NdAsO4 (I41/a): calculated and measured properties

Lattice constant c
- calculated, PBEsol: 11.43 Å
- measured: 11.603 Å (X-ray diffraction)

Lattice constant a
- calculated, PBEsol: 5.102 Å
- measured: 5.105 Å (X-ray diffraction)